Calculated properties

* GaAl$_{2}$B$_{2}$N$_{5}$ [R3m, no. 160], -3.6% axial strain along [0001] at fixed cross-section: r2SCAN theoretical electronic band gap 3.59 eV
* MgScSe$_{2}$I [I$\bar{4}$m2, no. 119], under 4.5 GPa: HSE03 theoretical electronic band gap 2.48 eV
* InVO4 [Cmmm]: PBEsol theoretical electronic band gap 0.55 eV
* HfZr$_{3}$O$_{8}$ [P$\bar{4}$m2, no. 115]: GW (G₀W₀@PBE) theoretical electronic band gap 5.69 eV
* Zn$_{2}$SSe [Cm, no. 8]: r2SCAN theoretical electronic band gap 2.17 eV
* Li$_{2}$VNbO$_{6}$ [R$\bar{3}$, no. 148]: HSE06 theoretical electronic band gap 2.38 eV
* HgSnN$_{2}$ [P$\bar{6}$m2, no. 187]: LAK theoretical electronic band gap 0.00 eV
* Al$_{5}$InWO$_{12}$ [P1, no. 1], biaxially strained by -0.5% in the (001) plane: PBE theoretical electronic band gap 2.90 eV
* In$_{2}$AlP$_{2}$Sb [Imm2, no. 44], +2% [001] uniaxial strain: PBE0@PBE theoretical electronic band gap 1.51 eV
* ScSi$_{2}$TaO$_{8}$ [I$\bar{4}$m2, no. 119]: r2SCANh theoretical electronic band gap 5.08 eV
* In7CCl12 [R-3]: PBE theoretical electronic band gap 0.00 eV
* iron arsenide [P6$_{3}$/mmc, no. 194], in the FeSb lattice: LDA theoretical electronic band gap 0.00 eV; vs expt.: unstrained FeAs (Pnma): band gap 0 eV (metallic, no gap)